We ran r²SCAN on PbZrGeTe (No. 129) and found that its shear elastic modulus is 18 GPa and its Young's modulus of elasticity is 44 GPa. We ran r²SCAN on GaCdAgSe3 (No. 20) and found that its D_calc is 5.58 g/cm³, its energy above the convex hull of competing phases is 6 meV atom⁻¹ and its atomization energy per atom is 3.00 eV/atom. When β-tin germanium is calculated with GGA-PBE, the total magnetic moment per atom is 0.00 μB/atom. When CuRbF4 (No. 127) is calculated with GGA-PBE, the maximum local moment m_max is 0.73 Bohr magnetons, the μ0M is 0.00 T and the magnetic energy difference ΔE = E_other − EFM (lowest-energy other order) is -55 meV per magnetic atom. When rutile VO2 (P42/mnm) is calculated with GGA-PBE, the D_calc is 4.62 g/cm³, the energy above the convex hull of competing phases is 27 meV atom⁻¹, the atomization energy per atom is 6.22 eV/atom and the density of states at the Fermi level is 0.49 per eV per atom. When VO2 (P42/mnm) is measured, the density is 4.65 g/cm³ (C4 (rutile type)). When VO2 (monoclinic, P21/c) is measured, the cohesive energy is 5.9241 eV per atom (0 K). When W4LaCaSi4C2 (No. 123) (spin polarisation off) is calculated with r²SCAN, the volume per atom is 16.1 Å^3/atom. When ReScRb2O6 (No. 163) is calculated with HSE, the calculated minimum vertical gap between the valence and conduction bands is 3.75 eV. We ran GGA-PBE on BiInTi6 (No. 200) and found that its total magnetic moment per atom is 0.15 μB/atom. We ran HSE on CaSr3SiI4 (No. 12) and found that its calculated minimum vertical gap between the valence and conduction bands is 0.87 eV. We ran r²SCAN on zinc diarsenide (ZnAs2) (No. 98) and found that its total magnetic moment per atom is 0.00 μB/atom. We ran r2SCAN+U, at 300 K with vibrations on wurtzite MnO (P63mc) and found that its r2SCAN+U volume at 300 K including vibrational effects is 13.36 Å^3/atom. As measured, MnO (P63mc) has a volume of 13.26 Å³/atom (diffraction). When Sr4Li3As3F2 (No. 160) is calculated with r²SCAN, the ΔEf is -1.92 eV/atom. When delafossite silver aluminum oxide (No. 166) is calculated with TASK, the calculated smallest vertical gap minus fundamental gap at the TASK level is 1.65 eV. When Be4MnSc (No. 186) is calculated with r²SCAN, the total magnetic moment per atom is 0.00 μB/atom. We ran HSE on BiLi3O3 (No. 147) and found that its calculated electronic band gap is 4.20 eV. When InPd2Ti2 (No. 136) is calculated with r²SCAN, the total magnetic moment per atom is 0.00 μB/atom. We ran r2SCAN+rVV10 on PbB2O3F2 (No. 32) and found that its bulk modulus B is 82 GPa. We ran derived from r2SCAN and from the RPA on formation and cohesion (on PBEsol's orbitals) on hexagonal LaBr3 (P63/m) and found that its ΔEf(RPA) − ΔEf(DFT) is 0.09 eV/atom. When Ca2MoN3 (C2/m) is calculated with GGA-PBE, the volume per atom is 16.8 Å^3/atom. We ran r2SCAN+U on CrCu3F12 (No. 11) and found that its maximum local moment m_max is 2.17 Bohr magnetons and its μ0M is 0.00 T. We ran HSE on Ca2Pb (Pnma) and found that its calculated minimum vertical gap between the valence and conduction bands is 0.36 eV. Experimentally, Ca2Pb (Pnma) has a band gap of 0.46 eV (temperature dependence of resistivity). We ran r2SCAN+U+rVV10 on MoVKF6 (No. 47) and found that its ΔEf is -2.92 eV/atom. When γ-aluminium oxyhydroxide (No. 36) is calculated with HSE, the calculated minimum vertical gap between the valence and conduction bands is 7.27 eV. When Fe2SrKO3F3 (No. 51) is calculated with r2SCAN+U, the volume per atom is 12.6 Å^3/atom. We ran GGA-PBE on HfAsH (No. 194) and found that its volume per atom is 13.8 Å^3/atom. When K3CuCoO4 (P-1) is calculated with r²SCAN, the ΔEf is -1.29 eV/atom. We ran r²SCAN on RuLaNaH6 (No. 216) and found that its volume per atom is 10.8 Å^3/atom. We ran HSEsol on Cu2CsCl3 (No. 63) and found that its calculated minimum vertical gap between the valence and conduction bands is 3.57 eV, its D_calc is 3.91 g/cm³ and its energy above the convex hull of competing phases is -24 meV atom⁻¹. Experimentally, Cu2CsCl3 (Cmcm) has an optical gap of 4.33 eV (film, 90 K, optical absorption). We ran r2SCAN+U on NiYb2BaO5 (No. 71) and found that its maximum local moment m_max is 1.58 Bohr magnetons, its μ0M is 0.00 T and its magnetic energy difference ΔE = E_other − EFM (lowest-energy other order) is -73 meV per magnetic atom. We ran r2SCAN+U on Ni2LiKO4 (No. 12) (species: H2O) and found that its −ΔE_rxn for H2O uptake is 1.66 eV per molecule and its first-step H2O uptake by mass is 3.2 %. When Pt2Co5V (No. 47) is calculated with r²SCAN, the maximum local moment m_max is 2.05 Bohr magnetons, the μ0M is 1.12 T, the magnitude of the spin polarization at the Fermi level is 56 % and the magnetic energy difference ΔE = E_other − EFM (lowest-energy other order) is 4 meV per magnetic atom. When Co4ZrGe2 (No. 136) (double counting: fixed, kelvin: 600) is calculated with PBEsol+DMFT at 600 K with a fixed double counting, paramagnetic, the PM-state E_gap (DMFT) is 0.0 eV, the DMFT mass enhancement 1/Z is 1.6, the DMFT Sommerfeld coefficient per mole of formula units is 41.7 mJ/(mol K²), the largest long-lived local moment of the paramagnet along a single axis from dynamical mean-field theory is 0.4 Bohr magnetons and the largest instantaneous local magnetic moment along one axis from DMFT is 1.49 Bohr magnetons.